Calculated properties

Compound; Symmetry; Case; Theory; Remark; Result; experimental value
Hf6C; P-31m; -; r2SCAN; -; "density 12.78 g/cm³; energy above competing phases 52 meV/atom; cohesive energy 6.88 eV/atom; states at Fermi level 0.53 per eV per atom"; -
CsCl-type CsAu; Pm-3m; -; r2SCAN; -; volume 39.3 Å³ per atom; volume 38.71 Å³/atom (diffraction)
CaLaFeSnO6; P2_1; -; r2SCAN+U; -; "shear modulus 79 GPa; Young's modulus 206 GPa"; -
Re3Fe; P6_3/mmc; -; r2SCAN; -; "density 18.44 g/cm³; energy above competing phases 75 meV/atom; cohesive energy 6.75 eV/atom; states at Fermi level 0.83 per eV per atom"; -
chalcopyrite ZnGeP2; I-42d; donors: 5, acceptors: 5, bias: 0.7; HSE06 with spin-orbit coupling; -; "calculated excess of its least direct gap over that gap 0.17 eV; density-of-states mass of the n side's electrons 0.95 mₑ"; -
La5Au2; C2/c; -; r2SCAN; -; volume 33.0 Å³ per atom; -
PuPd8; I4/mmm; -; r2SCAN; -; "shear modulus 44 GPa; Young's modulus 120 GPa"; -
digallium monosulfide; P-3m1; -; linear response in r2SCAN; -; electron-phonon coupling λ 0.85; -
Mg5VO6; C2/m; -; HSE06; -; calculated band gap 3.24 eV; -
La3SbO7; Cmcm; -; r2SCANh, of the electrons alone, at long wavelengths; -; "birefringence 0.030; refractive index 1.996"; -
YMoN2; Pnma; -; r2SCAN; "without scattering by electrons; metallic, and in good metals electrons carry most of the heat; the lattice part leaves out scattering by electrons, so may be too high"; "lattice thermal conductivity along a at 300 K by the Boltzmann equation in r2SCAN 21.21 W/(m K); lattice thermal conductivity along b at 300 K by the Boltzmann equation in r2SCAN 32.87 W/(m K); lattice thermal conductivity along c at 300 K by the Boltzmann equation in r2SCAN 18.67 W/(m K); mean lattice thermal conductivity with one isotope of each element at 300 K by the Boltzmann equation in r2SCAN 25.67 W/(m K); lattice thermal conductivity in its best direction at 300 K by the Boltzmann equation in r2SCAN 32.87 W/(m K)"; -
Ba2Sr3Pd; Cmcm; -; PBEsol; -; "density 4.00 g/cm³; energy above competing phases 24 meV/atom; states at Fermi level 0.75 per eV per atom"; -
AuCu3-type ScIn3; Pm-3m; -; isotropic Eliashberg theory in r2SCAN; -; superconducting temperature by isotropic Eliashberg theory in r2SCAN 1.2 K; -
PdSnSe; P213; -; r2SCAN, with independent particles; -; "film's extinction coefficient k at 248 nm 2.17; film's refractive index n at 248 nm 1.67"; -
Zn5SeS4; I-4; -; r2SCANh, of the electrons alone, at long wavelengths; -; "birefringence 0.002; refractive index 2.313"; -
Cd2Ti3O8; P63mc; -; r2SCANh; -; "calculated least direct gap 3.73 eV; calculated band gap with spin-orbit coupling 3.60 eV; density 5.16 g/cm³; energy above competing phases 61 meV/atom"; -
Li4UO5; I4/m; -; r2SCAN; -; "density 5.78 g/cm³; energy above competing phases -21 meV/atom; cohesive energy 5.31 eV/atom"; -
Na2PO3; C2/m; (110) facet; r2SCAN; -; surface energy 0.37 J/m²; -
ZrTi3Al4; P4/mmm; -; r2SCAN; -; bulk modulus 112 GPa; -
CaAg2O4; I4_1/a; -; r2SCAN+U; -; "lattice thermal conductivity along a at 300 K by the Boltzmann equation in r2SCAN+U 10.93 W/(m K); lattice thermal conductivity along b at 300 K by the Boltzmann equation in r2SCAN+U 10.93 W/(m K); lattice thermal conductivity along c at 300 K by the Boltzmann equation in r2SCAN+U 12.25 W/(m K); lattice thermal conductivity in its best direction at 300 K by the Boltzmann equation in r2SCAN+U 12.25 W/(m K); free path beyond which half of the heat is carried at 300 K by the Boltzmann equation in r2SCAN+U 51.2 nm; mean lattice thermal conductivity with one isotope of each element at 300 K by the Boltzmann equation in r2SCAN+U 11.47 W/(m K)"; -
NaZnAl; Imma; -; r2SCAN, intrinsic part, bands filled at 300 K; -; spin Hall conductivity in r2SCAN 18 ħ/e S/cm; -
Hf3SnO8; P2; -; a calculation of effective masses (r2SCAN on HSE06's structure, without spin-orbit coupling); -; "density-of-states mass of the electrons 1.15 mₑ; density-of-states mass of the holes 5.48 mₑ; mean hole mass 3.53 mₑ; electrons' least distance to the next band, among the states near their edge 1.04 eV; electron mass in the lightest direction 0.94 mₑ; electron mass in the heaviest direction 1.82 mₑ"; -
monoclinic TaS3; P21/m; -; r2SCAN+rVV10; -; volume 18.7 Å³ per atom; volume 18.55 Å³/atom (293 K, diffraction)
KHoO2; R-3m; gap: own, wavelength: 589, thickness: 500; r2SCAN with independent particles and r2SCANh's gap, where absorption reaches 1 per μm; by direct transitions alone, 0.23 eV above the indirect gap; photon energy at which absorption reaches 1 per μm 5.60 eV; -